Simulation summary

ordered In0.125Ga0.75Al0.125N [P-42m, No. 111], neutral Ga vacancy (site 2 of 3), 32-atom supercell
functional: GGA-PBEsol
net μ_spin per cell: 1 μ_B
largest local spin magnetic moment μ_spin: 0.228 μ_B

Fe3Co [Cmmm, No. 65]
functional: GGA-PBEsol
net spin moment: 2.29 Bohr magnetons per atom
measured: Fe0.75Co0.25 (alloy, Im-3m): saturation moment per atom = 2.45 μB (magnetization)